A sheet of GeGaSbSe (space group P3m1) (1 layer) was studied in HSE12, where its calculated energy gap equals 1.54 eV.

A neutral Mg-on-Ga antisite defect (Mg_Ga) in MgPt2Zn2Ga2 (space group R-3m) (28-atom cell) was studied in r2SCAN, where its electronic DOS in a window of about ±0.4 eV centered on the Fermi energy equals 0.256 states/eV per atom.

A substitutional P impurity at the N site (P_N) (next to 3 Al and 1 Sc) in ScGaAlN3 (space group P6_3mc) (1 in 18) was studied in HSE06 (remark: doubtful: it includes the strain energy of another functional's geometry), where its energy of substitution equals 1.47 eV.

Within LDA, SrNbO3 (space group R-3c) is found to have a calculated energy gap of 0.00 eV.

Within optB88-vdW, LaCo3CuC (space group P6/mmm) is found to have an electronic DOS in a window of about ±0.4 eV centered on the Fermi energy of 0.847 states/eV per atom.

Within LDA, a substitutional Li impurity at the Cu site (Li_Cu) in CaY2Cu (space group P4/mmm) (1 in 8) is found to have an electronic DOS in a window of about ±0.4 eV centered on the Fermi energy of 1.335 states/eV per atom.

Within PBEsol, a neutral vacancy on the Ca sublattice (V_Ca) (site 3 of 3) in Ca5Mg4Y (space group P4/mmm) (40-atom cell) is found to have an electronic DOS in a window of about ±0.4 eV centered on the Fermi energy of 1.092 states/eV per atom.

A substitutional Pb impurity at the Ru site (Pb_Ru) in CsCl-type RuSi (space group Pm-3m) (6.25% Pb) was studied in r2SCAN, where its electronic DOS in a window of about ±0.4 eV centered on the Fermi energy equals 0.299 states/eV per atom.

In experiments on CuInCr4S8 (F-43m), the ordered moment is 2.54 μB (A-site ordered spinel (breathing pyrochlore), for Cr, 2 K, powder neutron diffraction). CuInCr4S8 (space group F-43m) was studied in HSE06, where its calculated maximum bandgap in the neighbourhood of the Fermi energy equals 1.085 eV, its calculated HOMO-LUMO gap equals 1.085 eV and its maximum site-projected spin moment equals 2.986 μB.

Within PBEsol, the (100) surface of SrMgIn3 (space group I-4m2) (4.7 Å film) (remark: doubtful) is found to have a work function φ of 3.49 eV.

MgSc2Br6 (space group C2/m) was studied in r2SCAN+D3(BJ), where its calculated energy gap equals 0.00 eV.

Within r2SCAN+SOC, a substitutional Au impurity at the Rh site (Au_Rh) in Zr4RhCu3 (space group R-3m) (1 in 4) is found to have an energy of substitution of 0.77 eV.